DFT-PBEsol run on orthorhombic tantalum(V) nitride, -3% biaxial strain in the (001) plane, other dimensions held finished: electron effective mass = 0.34 m₀
DFT-PBE run on 8H-SiC (space group P63mc), +1.6% uniaxial strain along [1-100] finished: orientationally averaged effective hole mass (harmonic average) = 0.565 m₀, strain energy = 3.735 meV per atom, applied uniaxial stress (σ > 0 for tension) = 7.164 GPa [measured: unstrained SiC (6H, P63mc): hole mass 1 m_e]
PBE0@PBE run on Pt3TeS2Se3, free-standing 2D crystal, -2% biaxial strain in its plane finished: computed E_g^dir = 2.631 eV
DFT-r2SCAN run on K2AgSbI6 (space group Fm-3m) finished: cell volume per atom = 43 Å³ per atom
DFT (LDA) run on ordered Ge0.5Sn0.5O (space group P4mm) finished: computed bandgap = 0.7 eV
PET-MAD-S 1.6 (machine-learned potential) run on MgGa2GeN4 (space group Pmm2), -1% biaxial strain in the (001) plane finished: strain energy = 1.711 meV per atom, direction-averaged in-plane stress σ_ip (positive for tension) = -2.397 GPa
WC run on B2 TiNi (space group Pm-3m), at 7.5 GPa finished: cell volume per atom = 13 Å³ per atom [measured: TiNi (P21/m) at ambient pressure: volume 13.64 Å³/atom (diffraction)]
DFT-PBE run on Y2In3BN6 (space group Cm), on the lattice of Sc2In3BN6 finished: mean nearest-neighbour (NN) spacing = 1.959 Å, average distance from the Y site to its 4 nearest neighbors = 2.215 Å
DFT-PBE run on rhombohedral BTO, +2% biaxial strain in the (0001) plane (remark: without LO-TO splitting) finished: highest Γ-point phonon frequency = 542 cm^-1 [measured: unstrained BaTiO3 (R3m): highest zone-centre phonon 522 cm⁻¹ (single crystal, Raman scattering)]
DFT-r2SCAN run on PbTi2SnO6 (space group P4mm) finished: cell volume per atom = 13 Å³ per atom
PET-OMAD-S (machine-learned potential) run on Tl2In2IClBr2 (space group P4mm), -1.2% uniaxial strain along [110] finished: strain energy = 0.359 meV per atom, applied uniaxial stress (σ > 0 for tension) = -0.310 GPa
DFT-PBE run on Sr2CdGaBi4 (space group I-4m2) finished: cell volume per atom = 31 Å³ per atom
DFT-PBEsol run on Sb2Ga3P5 (space group R3m) finished: computed bandgap = 0.0 eV
PBE+D3(BJ) run on copper metasilicate (space group Pmn2_1), at 2 GPa finished: electronic density of states near the Fermi level (within about 0.2 eV) = 0.327 states/eV per atom
DFT-r2SCAN run on SiPb (space group I-4m2) finished: electronic density of states near the Fermi level (within about 0.2 eV) = 0.440 states/eV per atom, Fermi-surface average of v_F = 12.18 10⁵ m/s
PBE+U run on LaYAl2O6 (space group Imm2) finished: computed bandgap = 4.2 eV
DFT-r2SCAN run on cristobalite-like boron phosphate finished: length of lattice vector a = 4.355 Å, cell length c = 6.662 Å, D_calc = 2.781 g/cm^3, mean nearest-neighbour (NN) spacing = 1.474 Å [measured: a = 4.341, c = 6.653 Å (H0_7), density 2.804 g/cm³ (tetragonal, X-ray density, grown by chemical transport)]
SevenNet-l3i5 (machine-learned potential) run on LiBiSe3 (space group R-3c) (remark: doubtful: it relaxed to a cell whose proportions differ from the given one's by over 8%) finished: formation energy from the elements = -0.3 eV per atom
DFT-PBEsol run on HfTi3O8 (space group C2/m) finished: computed E_g^dir = 1.937 eV
DFT-PBE run on body-centered tetragonal indium, +3% biaxial strain in the (001) plane finished: electronic density of states near the Fermi level (within about 0.2 eV) = 0.493 states/eV per atom, Fermi-surface average of v_F = 13.71 10⁵ m/s
DFT-PBEsol run on Ge2BiIn3Te8 (space group Pm) finished: formation energy from the elements = -0.1 eV per atom
DFT-r2SCAN run on potassium iodide (space group Fm-3m), at 1.5 GPa finished: length of lattice vector a = 6.873 Å, D_calc = 3.396 g/cm^3, mean nearest-neighbour (NN) spacing = 3.437 Å, minimum first-shell coordination distance d_min of K = 3.437 Å, distance from potassium to the furthest atom in its first coordination sphere = 3.437 Å, relative volume change = -9.080 % [measured: KI (Fm-3m) at ambient pressure: a = 7.05 Å (298 K); KI (cubic, Fm-3m) at ambient pressure: density 3.13 g/cm³ (specific gravity)]
DFT-PBE run on Hf2ZrNbO8 (space group Pmm2) finished: formation energy from the elements = -3.1 eV per atom
HSE06@PBE run on Sn3GeSi2N8 (space group Pm), -3.6% biaxial strain in the (001) plane finished: computed bandgap = 2.3 eV
PET-OMAD-S (machine-learned potential) run on Pt6PbSi2 (space group P-62m) finished: lowest q = 0 optical phonon frequency ν_opt (minus sign if imaginary) = -94.04 cm^-1
PET-OMat-S (machine-learned potential) run on wurtzite indium antimonide (space group P6_3mc), +3% biaxial strain in the (11-20) plane, other dimensions held (remark: without LO-TO splitting) finished: highest Γ-point phonon frequency = 151 cm^-1 [measured: unstrained InSb (zinc blende, F-43m): highest zone-centre phonon 180 cm⁻¹ (Raman spectroscopy)]
DFT-PBE run on In2GaAlO6 (space group Cm), -1.2% uniaxial strain along [100] finished: cell volume per atom = 12 Å³ per atom
DFT-PBE run on TiMoCo4 (space group P-6m2) finished: length of lattice vector a = 4.710 Å, cell length c = 7.595 Å, D_calc = 8.640 g/cm^3, mean nearest-neighbour (NN) spacing = 2.440 Å, minimum first-shell coordination distance d_min of Mo = 2.680 Å, distance from molybdenum to the furthest atom in its first coordination sphere = 2.896 Å
revPBE run on t-zirconium dioxide, -3.6% biaxial strain in the (110) plane (remark: doubtful) finished: orientationally averaged effective hole mass (harmonic average) = 1.087 m₀
PBE+D3(BJ) run on ordered In0.75Ga0.25Se (space group P3m1), -0.5% uniaxial strain along [1-100] finished: electron effective mass = 0.07 m₀
HSEsol run on bismuth tellurobromide (space group P6_3mc), on the lattice of BiTeCl finished: computed bandgap = 1.4 eV [measured: unstrained BiTeBr (CdI2 type): band gap 0.6 eV (approximate)]
RPBE+D3 run on ordered Sn0.5Ge0.5N (space group Ima2) finished: orientationally averaged effective hole mass (harmonic average) = 0.632 m₀